{"compound": "ordered AlAs0.75Sb0.25", "space_group": "P-4m2", "method": "GFN1-xTB (tight binding)", "remark": "without LO-TO splitting", "ω_max(Γ) [1/cm]": 384}
{"compound": "AgAuNi2Sb4", "space_group": "P2/m", "method": "DFT (r2SCAN)", "average DOS within approximately ±0.2 eV of the Fermi level [states/eV per atom]": 0.353, "isotropic shear modulus μ (Hill approximation) [GPa]": 29.18, "polycrystalline Young's modulus (Hill) [GPa]": 79.39, "Poisson's ratio from the Hill-averaged bulk and shear moduli": 0.360, "polycrystalline P-wave velocity [km s⁻¹]": 3.807, "aggregate shear-wave velocity VS [km s⁻¹]": 1.778}
{"compound": "Ru3WAl2Ti2", "space_group": "P4mm", "method": "SevenNet-0 (machine-learned potential)", "formation energy from the elements [eV atom⁻¹]": -0.65}
{"compound": "Mo9TiHf2", "space_group": "Immm", "method": "DFT (r2SCAN)", "mean atomic volume [Å³ per atom]": 16.4}
{"compound": "ordered MnGe0.5Sn0.5", "space_group": "P4/mmm", "method": "DFT (LDA)", "remark": "not the ground state; doubtful: it relaxed to a cell whose proportions differ from the given one's by over 8%", "mean atomic volume [Å³ per atom]": 13.4}
{"compound": "Si2H7NS", "space_group": "Cc", "method": "rVV10", "mean atomic volume [Å³ per atom]": 12.3}
{"compound": "orthorhombic FeB4", "system": "+3% equibiaxial strain in (001), other strain components zero", "method": "r²SCAN+rVV10", "average DOS within approximately ±0.2 eV of the Fermi level [states/eV per atom]": 0.383}
{"compound": "Y2Si2O7", "space_group": "P21/m", "method": "DD-r²SCANH", "theoretical lowest direct bandgap [eV]": 8.742}
{"compound": "Al3NiCuIrY3", "space_group": "P-62m", "method": "DFT (r2SCAN)", "calculated density [g cm⁻³]": 6.449, "mean distance to the closest neighbouring atom [angstrom]": 2.716, "a [angstrom]": 6.931, "unit-cell parameter c [angstrom]": 8.197}
{"compound": "InHgCsF6", "space_group": "P312", "method": "DFT (r2SCAN)", "theoretical band gap Eg [eV]": 3.62}
{"compound": "GaRhLa", "space_group": "P-62m", "method": "DFT (r2SCAN)", "average DOS within approximately ±0.2 eV of the Fermi level [states/eV per atom]": 0.796}
{"compound": "InZn2Rh3", "space_group": "P4/mmm", "method": "hybrid DFT (HSE06)", "formation energy from the elements [eV atom⁻¹]": -0.60}
{"compound": "NbSeSH", "space_group": "R3m", "system": "-4.5% uniaxial strain along [11-20]", "method": "rVV10", "mean atomic volume [Å³ per atom]": 16.0}
{"compound": "PdPt3Se8", "space_group": "R-3m", "method": "r²SCAN+D3(BJ)", "calculated density [g cm⁻³]": 8.196, "mean distance to the closest neighbouring atom [angstrom]": 2.506, "a [angstrom]": 7.378, "unit-cell parameter c [angstrom]": 17.06, "avg. NN distance at the Se site (3 neighbors) [angstrom]": 2.508}
{"compound": "Ga3Fe7", "space_group": "C2/m", "method": "DFT (r2SCAN)", "formation energy from the elements [eV atom⁻¹]": -0.11}
{"compound": "TlCu2BiCl6", "space_group": "R-3", "method": "SevenNet-0 (machine-learned potential)", "formation energy from the elements [eV atom⁻¹]": -0.86}
{"compound": "Bi2S3", "space_group": "P21/c", "method": "DFT (r2SCAN)", "remark": "doubtful: it includes the strain energy of another functional's geometry", "formation energy from the elements [eV atom⁻¹]": -0.33, "measured": "Bi2S3 (bismuthinite, Pnma): formation enthalpy = -143.1 kJ/mol"}
{"compound": "Ba2GaNbO6", "space_group": "P4/mmm", "system": "-1.6% uniaxial strain along [100]", "method": "hybrid DFT (HSE06)", "remark": "doubtful", "electron effective mass m* [m_0]": 0.43}
{"compound": "RuMo2", "space_group": "I4/mmm", "method": "AM05", "average DOS within approximately ±0.2 eV of the Fermi level [states/eV per atom]": 1.247, "mean Fermi velocity ⟨vF⟩ [10⁵ m/s]": 4.094}
{"compound": "ordered In0.8Ga0.2Sb", "space_group": "R-3m", "method": "DFT (r2SCAN)", "average DOS within approximately ±0.2 eV of the Fermi level [states/eV per atom]": 0.570}
{"compound": "In2AlPdRh2Zr3", "space_group": "Amm2", "system": "-2% (001) biaxial strain", "method": "DFT (r2SCAN)", "a [angstrom]": 3.365, "lattice parameter b [angstrom]": 12.81, "unit-cell parameter c [angstrom]": 7.571, "calculated density [g cm⁻³]": 8.572, "mean distance to the closest neighbouring atom [angstrom]": 2.670, "d_min(Al–first shell) [angstrom]": 2.507}
{"compound": "C6H18BGaO", "space_group": "P21/c", "system": "at a pressure of 1 GPa", "method": "HSE06+D3", "a [angstrom]": 10.85, "lattice parameter b [angstrom]": 7.396, "unit-cell parameter c [angstrom]": 11.90, "calculated density [g cm⁻³]": 1.453, "mean distance to the closest neighbouring atom [angstrom]": 1.154, "d_min(O–first shell) [angstrom]": 1.448, "measured": "C6H18BGaO (P21/c): a = 11.531, b = 7.647, c = 12.552 Å (single crystal, 190 K, single-crystal X-ray diffraction, on the paper's own axes)"}
{"compound": "Ti2Ta2NiCo6", "space_group": "P3m1", "method": "DFT (PBEsol)", "mean atomic volume [Å³ per atom]": 12.5}
{"compound": "SnHf3O2", "space_group": "C2/m", "method": "hybrid DFT (HSE06)", "theoretical band gap Eg [eV]": 0.00}